GGA-PBEsol gives rock salt CsF a calculated smallest direct gap of 5.614 eV.
mBJ gives Pb2ZrSnO6 in Fm-3m (pressure: 2.5 GPa) a calculated smallest direct gap of 3.716 eV.
GGA-PBEsol gives vacancy-ordered double perovskite Rb2SnBr6 (+1% (110) biaxial strain) a calculated smallest direct gap of 1.246 eV.
HSE06 gives LiCuIn2Se4 in I-4 (-1.2% (001) biaxial strain) a calculated smallest direct gap of 1.375 eV. Measurements on unstrained LiCuIn2Se4 (alloy, I-42d) find a band gap of 1.5 eV.
HSE06@PBE predicts that Ge2In2O5 in P-3m1 has a calculated smallest direct gap of 1.340 eV.
r²SCAN gives PbBeS2 in P3m1 a calculated smallest direct gap of 1.294 eV.
GW (G0W0@PBE) predicts that ordered GaTe0.5Se0.5 in P-6m2 (uniaxially strained by -2.4% along [11-20]) has a calculated smallest direct gap of 1.087 eV. Experiment gives GaTe0.5Se0.5 (alloy, monoclinic, C2/m) a band gap of 1.8 eV (nanostructure, photoluminescence).
HSE06@PBE predicts that TaNbO5 in Pm has a calculated smallest direct gap of 4.311 eV.
r²SCANh gives BaCaZr2O6 in P4/mmm a calculated smallest direct gap of 4.970 eV.
GW (G0W0@PBEsol) predicts that ordered GaP0.5As0.5 in P-4m2 ([110], [001] shear strain component = +0.75%) has a calculated smallest direct gap of 1.486 eV. Experiment gives GaP0.5As0.5 (alloy, F-43m) a smallest direct gap of 2.04 eV (polycrystal, 1e+17 carriers per cm³, 300 K, electroreflectance).
PBE+D3 gives InGaAlP3 in Imm2 a calculated smallest direct gap of 1.349 eV.
GGA-PBEsol predicts that AlInN2 in R-3m (+0.75% uniaxial strain along [0001]) has a calculated smallest direct gap of 2.416 eV. Experiment gives Al0.5In0.5N (alloy, wurtzite, P63mc) an optical gap of 2.56 eV (film, sputtered on sapphire, degenerate n-type 10^20-10^21 cm-3, Burstein-Moss shifted).